First-principles data

1. Li2NiW2O8 (space group P-1), -1% biaxial strain in the (010) plane: PBE volume 10 Å³ per atom; vs observed: unstrained Li2NiW2O8 (P-1): volume 10.34 Å³/atom (diffraction)
2. defect chalcopyrite cadmium thioaluminate, +1.2% (110) biaxial strain: r2SCAN volume 23 Å³ per atom; vs observed: unstrained CdAl2S4 (I-4): volume 22.82 Å³/atom (diffraction)
3. orthorhombic TiHfSi2 (space group Pmmm): PBE volume 16 Å³ per atom
4. alpha-quartz GeO2 (space group P3221): WC volume 13 Å³ per atom; vs observed: volume 13.53 Å³/atom (diffraction)
5. hcp Nb (space group P63/mmc): PBEsol volume 18 Å³ per atom; vs observed: Nb (Im-3m): volume 18.07 Å³/atom (diffraction)
6. Ge3Si (space group P3m1), -1.5% uniaxial strain along [0001]: LDA volume 21 Å³ per atom
7. hexagonal Co6WTa (space group P-6m2): SCAN volume 11 Å³ per atom
8. tetragonal La2Ag2Si3O10 (space group I4/mmm): PBEsol volume 11 Å³ per atom
9. trigonal Zn6Cd2S5Se3 (space group P3m1), +0.5% (11-20) biaxial strain: PBEsol volume 22 Å³ per atom
10. orthorhombic Zr3Pb2CaO9 (space group Amm2): MACE-MPA-0 (machine-learned potential) volume 15 Å³ per atom
11. rhombohedral AgInS2 (silver indium sulfide) (space group R-3m): PBEsol volume 19 Å³ per atom; vs observed: volume 19.76 Å³/atom (diffraction)
12. w-aluminum nitride, -2.4% (10-10) biaxial strain: r2SCAN+D3(BJ) volume 10 Å³ per atom; vs observed: unstrained AlN (P63mc): volume 10.43 Å³/atom (diffraction)
13. AgCu2In (space group F-43m), at 4 GPa: PET-MAD-S 1.6 (machine-learned potential) volume 15 Å³ per atom
14. hexagonal NbSiC2 (space group P63mc), at p = 10 GPa: r2SCAN volume 12 Å³ per atom
15. hexagonal CrLaGe3 (space group P63/mmc), +3% axial strain in the [11-20] direction: PBE volume 20 Å³ per atom; vs observed: unstrained CrLaGe3 (P63/mmc): volume 19.20 Å³/atom (295 K, diffraction)
16. Cr2Te3 (space group P-31c), +2% biaxial strain in the (0001) plane: PBEsol volume 24 Å³ per atom; vs observed: unstrained Cr2Te3 (P-31c): volume 24.27 Å³/atom (diffraction)